NaInO2 (Fd-3m) by DFT-HSE06 → calculated smallest valence-to-conduction band separation at the same k-point 3.62 eV [measured: NaInO2 (rhombohedral delafossite, R-3m): band gap = 3.9 eV (powder, diffuse reflectance spectroscopy)]